Calculated properties

With PBEsol, we obtain for SiSn (space group R3m) a cell volume per atom of 26.9 Å³ per atom.
Calculations on WC-type MoN (space group P-6m2) (-1% uniaxial strain along [1-100]) with PBEsol yield a cell volume per atom of 9.9 Å³ per atom. As measured, unstrained MoN (P63mc) has a volume of 10.01 Å³/atom (diffraction).
Calculations on GeSi5N8 (space group R-3m) (at a pressure of 6 GPa) with PET-OMat-S (machine-learned potential) yield a cell volume per atom of 8.5 Å³ per atom.
Calculations on SnPbO3 (space group Amm2) with MACE-MPA-0 (machine-learned potential) yield a cell volume per atom of 14.3 Å³ per atom. As measured, SnPbO3 (Fd-3m) has a volume of 15.39 Å³/atom (diffraction).
With r2SCAN, we obtain for Zr3CN (space group R-3) a cell volume per atom of 15.0 Å³ per atom.
With MACE-MPA-0 (machine-learned potential), we obtain for Ru6PdNiSi4 (space group Pm) a cell volume per atom of 13.0 Å³ per atom.
With PBEsol, we obtain for rock-salt CaO (space group Fm-3m) a cell volume per atom of 13.7 Å³ per atom. As measured, CaO (Fm-3m) has a volume of 13.92 Å³/atom (298 K, diffraction).
Calculations on SnSi3Ge4 (space group P3m1) (+0.5% (11-20) biaxial strain) with PBEsol yield a cell volume per atom of 23.2 Å³ per atom.
With rVV10, we obtain for LiLaBr4 (space group R-3m) a cell volume per atom of 28.6 Å³ per atom.
With PET-OMat-S (machine-learned potential), we obtain for Hf2CoNi2Si4 (space group Imm2) (at a pressure of 3 GPa) a cell volume per atom of 15.1 Å³ per atom.
With PBEsol, we obtain for TaSbO5 (space group I4mm) (at 12 GPa) a cell volume per atom of 16.9 Å³ per atom.
Calculations on ScZnTlC2 (space group P-4m2) with PBE yield a cell volume per atom of 17.1 Å³ per atom.
Calculations on BaAl2SnO6 (space group P4/mmm) with SevenNet-l3i5 (machine-learned potential) yield a cell volume per atom of 11.2 Å³ per atom.
With PET-OMat-S+D3(BJ) (machine-learned potential), we obtain for CsK2ScV2O8 (space group P-3m1) (-2% strain applied along the [11-20] axis) a cell volume per atom of 16.1 Å³ per atom.
With PET-OMAD-S (machine-learned potential), we obtain for In2Ga3N2As3 (space group Imm2) a cell volume per atom of 19.4 Å³ per atom.
With PBE+D3, we obtain for In3GaP4 (space group P-43m) a cell volume per atom of 24.6 Å³ per atom.
With PBE, we obtain for B1 CrN (remark: not the ground state) a cell volume per atom of 8.9 Å³ per atom. Measurements on it find a volume of 8.92 Å³/atom (diffraction).
Calculations on MgGe2ZnO4 (space group P3m1) with SevenNet-0 (machine-learned potential) yield a cell volume per atom of 14.1 Å³ per atom.
Calculations on CoPt3Ni2Cu6 (space group Pmm2) (-2.4% biaxial strain in the (100) plane) with PBEsol yield a cell volume per atom of 11.9 Å³ per atom.
Calculations on CdHgTe2 (space group R3m) with PBEsol yield a cell volume per atom of 34.4 Å³ per atom.
With PBEsol, we obtain for CsNaH2O2 (space group Pm) a cell volume per atom of 18.0 Å³ per atom.
With r2SCAN, we obtain for Ag (space group Fm-3m) a cell volume per atom of 17.3 Å³ per atom. Experiment gives it a volume of 17.06 Å³/atom (diffraction).
With PBE+D3(BJ), we obtain for GaS (space group R3m) (+1.2% strain applied along the [0001] axis) a cell volume per atom of 21.6 Å³ per atom. In the lab, unstrained GaS (P63/mmc) shows a volume of 21.57 Å³/atom (diffraction).
Calculations on tetragonal BaTiO3 (space group P4mm) (+0.8% strain applied along the [001] axis) with SevenNet-l3i5 (machine-learned potential) yield a cell volume per atom of 13.5 Å³ per atom. Experimentally, unstrained BaTiO3 (P4mm) has a volume of 12.86 Å³/atom (diffraction).
Calculations on FeIn2 (space group Fmmm) with PBE yield a cell volume per atom of 19.7 Å³ per atom.
With rigid-ion Morse (force field), we obtain for Si2GeO6 (space group C222) (at 10 GPa) a cell volume per atom of 13.9 Å³ per atom.
Calculations on Ga5BAs6 (space group P3m1) (-1.5% (10-10) biaxial strain) with SevenNet-l3i5 (machine-learned potential) yield a cell volume per atom of 21.7 Å³ per atom.
With LDA, we obtain for Cs2AgAlBr6 (space group Fm-3m) a cell volume per atom of 28.7 Å³ per atom.
With PBEsol, we obtain for Ge4S5Te3 (space group Cm) a cell volume per atom of 21.7 Å³ per atom.
Calculations on cubic perovskite LaAlO3 (+3% (111) biaxial strain) with PBE+D3(BJ) yield a cell volume per atom of 11.3 Å³ per atom. Experiment gives unstrained LaAlO3 (Pm-3m) a volume of 11.11 Å³/atom (diffraction).
Calculations on GaAlAsBi (space group R3m) (+0.5% biaxial strain in the (11-20) plane) with LDA yield a cell volume per atom of 26.6 Å³ per atom.
Calculations on Sn3Zr3C4Ge2 (space group P3m1) with rev-vdW-DF2 yield a cell volume per atom of 19.5 Å³ per atom.